{"compound": "Au8O3S", "space_group": "P-42m", "method": "DFT-LDA", "CBM effective mass [mₑ]": 0.61}
{"compound": "CaCu2O4", "space_group": "I41/a", "system": "-4.5% biaxial strain in the (001) plane, other dimensions held", "method": "BLYP+D3", "CBM effective mass [mₑ]": 2.48}
{"compound": "Al8LaMn4", "space_group": "I4/mmm", "method": "r2SCAN meta-GGA", "magnetic moment per atom [μ_B/atom]": 0.8}
{"compound": "ZnTe", "space_group": "F-43m", "system": "+1.5% biaxial strain in the (110) plane, other dimensions held", "method": "DFT (PBEsol)", "theoretical minimum direct band gap [eV]": 1.040, "experiment": "unstrained ZnTe (sphalerite, F-43m): band gap = 2.25 eV (at Γ)"}
{"compound": "CsMn2P2", "space_group": "I4/mmm", "system": "-1.5% biaxial strain in the (110) plane", "method": "DFT (PBE)", "magnetic moment per atom [μ_B/atom]": 0.7}
{"compound": "CN2Ta3", "space_group": "C2/m", "system": "+1% uniaxial strain along [100]", "method": "PET-OMAD-S (machine-learned potential)", "ΔE vs. the undeformed cell [meV per atom]": 1.303, "stress along the uniaxial loading direction (positive for tension) [GPa]": 3.817}
{"compound": "ordered CGe0.5Si2.5", "space_group": "Cm", "method": "PET-OMat-S (machine-learned potential)", "mean atomic volume [Å³/atom]": 15}
{"compound": "CoFe5NiPt", "space_group": "P4/mmm", "system": "+0.8% uniaxial strain along [010]", "method": "DFT (PBEsol)", "lattice parameter c [Å]": 7.238, "mass per unit volume [g/cc]": 10.48, "average distance from each atom to its closest neighbor [Å]": 2.480, "shortest center-to-vertex distance in the Pt coordination polyhedron [Å]": 2.545, "maximum first-shell Pt–neighbour separation r_max [Å]": 2.645, "average transverse strain [%]": -0.363}
{"compound": "Al2NiRu", "space_group": "P4/mmm", "system": "+1% biaxial strain in the (001) plane", "method": "DFT (PBEsol)", "frequency of the lowest Γ-point optical mode (negative values denote imaginary frequencies) [cm-1]": 161.3}
{"compound": "AlBSb2", "space_group": "P-4m2", "system": "+2.4% uniaxial strain along [110]", "method": "DFT (PBE)", "a-axis lattice constant [Å]": 4.062, "lattice parameter c [Å]": 5.897, "mass per unit volume [g/cc]": 4.804, "average distance from each atom to its closest neighbor [Å]": 2.453, "shortest center-to-vertex distance in the B coordination polyhedron [Å]": 2.390, "maximum first-shell B–neighbour separation r_max [Å]": 2.390}
{"compound": "ordered Hf0.75Zr0.25O2", "space_group": "P-4m2", "system": "+1% biaxial strain in the (100) plane", "method": "DFT (PBE)", "directional harmonic mean hole mass ⟨1/m_h*⟩⁻¹ [mₑ]": 1.274, "ΔE vs. the undeformed cell [meV per atom]": 1.516, "avg. in-plane stress (+ = tension) [GPa]": 2.388}
{"compound": "Te", "space_group": "Pm-3m", "system": "+1.5% biaxial strain in the (110) plane", "method": "MACE-MPA-0 (machine-learned potential)", "mean atomic volume [Å³/atom]": 33, "experiment": "unstrained Te (P3121): volume = 34.00 Å³/atom (diffraction)"}
{"compound": "BiMo2O6Tl", "space_group": "Pmm2", "method": "rev-vdW-DF2", "theoretical band gap [eV]": 0.0}
{"compound": "CsCuI3", "space_group": "P63/mmc", "method": "DFT (PBEsol)", "ΔE_f [eV per atom]": -0.9}
{"compound": "Ga2O6SrTi", "space_group": "R32", "system": "on the lattice of SrAl2TiO6", "method": "AM05", "CBM effective mass [mₑ]": 1.14}
{"compound": "N2NbTi", "space_group": "P4/mmm", "system": "+2% uniaxial strain along [100]", "method": "r2SCAN meta-GGA", "electronic DOS in a window of about ±0.2 eV centered on the Fermi energy [states/eV per atom]": 0.457, "mean Fermi velocity ⟨v_F⟩ [10⁵ m/s]": 7.915, "stress along the uniaxial loading direction (positive for tension) [GPa]": 6.230}